Calculated properties

r²SCAN+U predicts that kambaldaite (NaNi4(CO3)3(OH)3·3H2O) has a magnetic moment per atom of 0.00 μB/atom.
HSE06 gives xenotime YPO4 (I41/amd) a theoretical band gap of 7.84 eV. Measurements on it find an optical gap of 8.55 eV (powder, 7 K, exciton peak in VUV luminescence excitation spectrum).
r²SCAN+U gives WZrO4 (No. 141) a bulk modulus B of 279 GPa.
r2SCAN gives Ba4LaO10B3 (No. 8) a heat of formation of -3.09 eV per atom.
Boltzmann equation in r²SCAN+U predicts that CuMgS2O8 (No. 14) has a relative contribution of phonon coherences to the lattice thermal conductivity at room temperature (BTE, r2SCAN+U) of 10.14 % and an average phonon linewidth-to-frequency ratio at room temperature from the Boltzmann transport equation with r2SCAN+U of 2.00 %.
r2SCAN predicts that a (001)-oriented NbSiSb surface (No. 129) has a WF of 4.89 eV.
HSE06 with spin-orbit coupling gives YSb3S6 (No. 11) a theoretical band gap of 1.47 eV.
HSE06 gives BeCd4S5 (No. 82) a static dielectric constant ε0 of 8.8.
MPB, on r²SCAN with the gap of HSE06 gives ordered Hf0.5Ti0.5O2 (No. 18) a minimum wavelength for anomalous GVD in a waveguide of 639 nm.
r2SCAN gives OsPr2LiO6 (No. 14) (remark: without scattering by spins) a κL along a at room temperature (BTE, r2SCAN) of 3.77 W/(m K), a κL along b at room temperature (r2SCAN, phonon BTE) of 2.81 W/(m K), a κph ∥ c (300 K, BTE, r2SCAN) of 4.07 W/(m K), an isotope-pure κph at room temperature, averaged over directions (BTE, r2SCAN) of 3.70 W/(m K) and a lattice thermal conductivity along the most conductive direction at room temperature (BTE, r2SCAN) of 4.55 W/(m K).
r²SCANh gives ilmenite-type zinc tin trioxide (No. 148) a high-frequency relative permittivity of 4.00, a lowest optical phonon frequency ω_opt(Γ) of 122 cm^-1 and a highest Γ-point phonon frequency including LO–TO splitting of 668 cm^-1.
r2SCAN predicts that VFeLaCaO6 (No. 7) has a mean atomic volume of 11.4 Å³/atom.
r2SCAN predicts that Hf3SiO (Cmcm) has a mean atomic volume of 15.8 Å³/atom.
r2SCAN gives a (53-1)-oriented Mo8W2Nb surface (No. 12) a surface energy per unit area of 3.20 J m-2.
HSE06 with spin-orbit coupling predicts that Ge5Te6 (No. 166) has a signed inversion gap at the HSE06 level (positive if normal, negative if inverted) of -0.66 eV, a HSE06+SOC band gap of 0.00 eV and a HSE06 topological band gap of 0.00 eV.
r²SCANh predicts that AgCdAlTe3 (Cc) has a heat of formation of -0.51 eV per atom.
r²SCAN+rVV10 gives Ru2Al3 (I4/mmm) a modulus of rigidity of 124 GPa and a Young's modulus of 307 GPa.
r2SCAN predicts that CuCrF6 (R-3) has a magnetic moment per atom of 0.12 μB/atom.
r2SCAN gives Ti4S (P2/c) a modulus of rigidity of 51 GPa and a Young's modulus of 134 GPa.
r2SCAN gives monoclinic gadolinium(III) oxide (No. 12) (remark: without scattering by spins) a κL along a at room temperature (BTE, r2SCAN) of 3.03 W/(m K), a κL along b at room temperature (r2SCAN, phonon BTE) of 3.20 W/(m K), a κph ∥ c (300 K, BTE, r2SCAN) of 2.44 W/(m K), an isotope-pure κph at room temperature, averaged over directions (BTE, r2SCAN) of 2.90 W/(m K) and a lattice thermal conductivity along the most conductive direction at room temperature (BTE, r2SCAN) of 3.20 W/(m K). In experiments on Gd2O3 (Ia-3), the thermal conductivity is 0.1 W/(cm K).
r2SCAN predicts that AlCd2AgSe4 (No. 121) has a ρ of 5.25 g cm⁻³, an energy above the convex hull of competing phases of -1 meV/atom and an atomisation energy per atom of 3.09 eV per atom.
Ziman's formula (on r²SCAN's electron-phonon coupling, with PBEsol's spin-orbit correction) gives LaIrGe3 (I4mm) a d ln ρe-ph/dT at room temperature (r2SCAN, SOC-corrected where applicable) of 0.358 % per K.
G0W0@r²SCAN predicts that nickel(II) tellurite (NiTeO3) (No. 62) (start: r²SCAN) has a r2SCAN+G0W0 band gap of 3.86 eV, a smallest same-spin direct gap from G0W0 on top of r²SCAN of 3.87 eV, a splitting between majority- and minority-spin conduction band minima in r²SCAN-based G0W0 of 0.00 eV and a spin splitting ΔE_VBM (G₀W₀/r²SCAN) of 0.00 eV.
r2SCAN predicts that GaAuZr (No. 187) has a spin polarization of the current (negative for minority spin) of 0.00 %, a minimum plasma energy ħω_p over all directions of 1.92 eV, an intraband plasma frequency maximised over crystal directions of 2.42 eV, a resistivity–MFP product of 40.4 10⁻¹⁶ Ω m², a best-axis ρλ product of 37.2 10⁻¹⁶ Ω m² and a ρλ figure of merit along the least favorable axis of 42.2 10⁻¹⁶ Ω m².